When lead zirconium oxide (Amm2) (under 1.5 GPa) is calculated with DFT-PBEsol, the longest distance from Zr to its first shell of neighbours is 2.193 Å and the change in volume is -1.082 %.

Experiment gives PbS0.5Se0.5 (alloy, Fm-3m) a band gap of 0.33 eV (300 K). We ran revPBE on Pb2SSe (R-3m) and found that its calculated band gap is 0.70 eV.